Computed values

According to LAK, LaYSiSe in R3m (on the lattice of LaYGeSe) has a density of states within about 0.2 eV of the Fermi energy of 0.145 states/eV per atom.

According to PET-OMat-S (machine-learned potential), ZrTiPt in I4mm, #107 (remark: without LO-TO splitting) has an ω_max(Γ) of 274 cm-1.

At the B3PW91 level, Al2CO in R-3m, #166 shows a calculated minimum direct band gap of 2.188 eV.

At the MS0 level, HfVS2Se2 in P2/m shows a density of states within about 0.4 eV of the Fermi energy of 0.323 states/eV per atom, a spin polarization P close to the Fermi level of 61.11 % and a maximum atom-resolved spin moment of 1.384 μ_B.

At the DFT-r2SCAN level, Sr2PdPtH8 in C2/m, #12 shows a mean electronic dielectric constant ε∞ of 4.876 and a directionally averaged long-wavelength refractive index of 2.208.

At the rVV10 level, Cd2MnICl5 in Cm, #8 shows a total magnetic moment per atom of 0.56 μ_B/atom.

At the GAM level, Sn3InO in Pm-3m, #221 (under biaxial strain of -1% in the (001) plane) shows a mean atomic volume of 23.9 Å³/atom.

At the DFT-PBEsol level, Mg3Sc4Zr in P4/mmm shows a mean atomic volume of 22.8 Å³/atom.

At the vdW-DF-C09 level, TiSnPtS6 in R3 (+2.4% biaxial strain in the (0001) plane) (remark: doubtful: the cells may differ in a second way, such as a distortion that only some of them made, so their differences needn't come from the stated change) shows a frequency of the lowest Γ-point optical mode (negative values denote imaginary frequencies) of 60.22 cm-1.

At the DFT-r2SCAN level, ordered Zr0.5Hf0.5N in P-6m2, #187 (remark: doubtful: it includes the strain energy of another functional's geometry) shows a ΔHf of -1.89 eV atom⁻¹.

At the DFT-HSE06 level, L10 MnAl (under biaxial strain of -2.4% in the (110) plane) shows a density of states within about 0.2 eV of the Fermi energy of 0.330 states/eV per atom, a spin polarization P close to the Fermi level of -43.59 % and a maximum atom-resolved spin moment of 3.851 μ_B. Experimentally, unstrained MnAl (τ, P4/mmm) has an ordered moment of 1.94 μB (for Mn).

According to DFT-r2SCAN, NaCl-type AlAs has a density of states within about 0.2 eV of the Fermi energy of 0.350 states/eV per atom, a mean Fermi speed of 7.448 10⁵ m/s and a total energy per atom referenced to the zinc-blende (B3) structure of 364.0 meV atom⁻¹.

According to DFT (LDA), Hf2ThO3I6 in Cm has a calculated energy band gap of 0.94 eV.

At the DFT-HSE06 level, NbTiSi4 in Amm2, #38 shows a density of states within about 0.2 eV of the Fermi energy of 0.330 states/eV per atom.

At the SOGGA level, CuCdGaS3 in Cm, #8 shows a mean atomic volume of 20.0 Å³/atom.

According to vdW-DF2, PN2F5 in P1, #1 has a bulk modulus K of 16 GPa.

At the MACE-MPA-0 (machine-learned potential) level, Ge2Si in Fm-3m, #225 shows a ΔHf of 0.37 eV atom⁻¹.

At the DFT-PBEsol level, Nb2Ag in P4/nmm, #129 shows a density of states within about 0.2 eV of the Fermi energy of 0.832 states/eV per atom, a direction-averaged ωp of 4.662 eV, an intraband plasma frequency ωp (E ∥ ab) of 4.645 eV, a bare c-axis plasma frequency ωp,c of 4.697 eV, a ρ0λ averaged over transport directions of 11.02 10⁻¹⁶ Ω m² and an in-plane ρ0 × λ (⊥ c) of 10.70 10⁻¹⁶ Ω m².

According to DFT-PBEsol, Cu2ZrAs2 in P-3m1 has a calculated energy band gap of 0.00 eV.

According to DFT-r2SCAN, GeP2 in Pa-3, #205 has a ρ of 4.218 g/cc, a ⟨dNN⟩ of 2.257 Å, a unit cell dimension a of 5.962 Å and an average distance from the Ge site to its 6 nearest neighbors of 2.521 Å.

According to DFT-PBEsol, PbGe8Si3 in P3m1, #156 (at a pressure of 4 GPa) has a frequency of the lowest Γ-point optical mode (negative values denote imaginary frequencies) of 25.16 cm-1.

At the MACE-MPA-0 (machine-learned potential) level, HfVP in P-62m, #189 shows a frequency of the lowest Γ-point optical mode (negative values denote imaginary frequencies) of 108.4 cm-1.

According to HSEsol, ε-InSe in P-6m2 (at 2 GPa) has a calculated energy band gap of 1.07 eV. As measured, InSe (P-6m2) at ambient pressure has a band gap of 1.31 eV (4 K, near-band-edge photoluminescence peak).

At the optB86b-vdW level, RbMg4P2Bi in R-3m, #166 shows a calculated minimum direct band gap of 0.915 eV.

At the DFT-HSE06 level, LuCo in P2_1/m, #11 (remark: doubtful: it relaxed to a cell whose proportions differ from the given one's by over 8%) shows a mean atomic volume of 18.6 Å³/atom.

According to DFT-PBEsol, V6PtAl in Pm-3, #200 has a ΔHf of -0.33 eV atom⁻¹.

At the vdW-DF3-opt1 level, Ti2HfGa5 in I4mm, #107 (in the unit cell of Sc2HfGa5) shows a density of states within about 0.2 eV of the Fermi energy of 0.604 states/eV per atom.

According to DFT-r2SCAN, ordered Ga0.2Al0.8P0.4As0.6 in I-4m2, #119 (uniaxial strain ∥ [110]: +0.75%) has a strain averaged over the two transverse directions of -0.236 %.

According to DFT-r2SCAN, LaAlSn in P-6m2 has a unit cell dimension a of 4.581 Å, a lattice parameter c of 4.424 Å, a ρ of 5.878 g/cc and a ⟨dNN⟩ of 2.913 Å.

According to DFT (LDA), RbScCdBr6 in P312, #149 (remark: doubtful: it includes the strain energy of another functional's geometry) has a ΔHf of -1.72 eV atom⁻¹.

According to DFT-r2SCAN, Sr2Rh3Sn in R-3m, #166 has a phonon resistivity ρph perpendicular to c at T = 300 K of 39.13 uOhm cm, a phonon-induced electrical resistivity in the c direction at 300 K of 25.66 uOhm cm, a λe-ph of 0.491 and a conduction-electron mean free path at 300 K of 6.072 nm.

According to DFT-HSE06, RbKO2 in C2/c (+2.25% uniaxial strain along [001], other dimensions held) has a calculated minimum direct band gap of 3.637 eV, an E_strained − E_unstrained of 1.500 meV atom⁻¹ and a uniaxial stress (tension positive) of 1.021 GPa.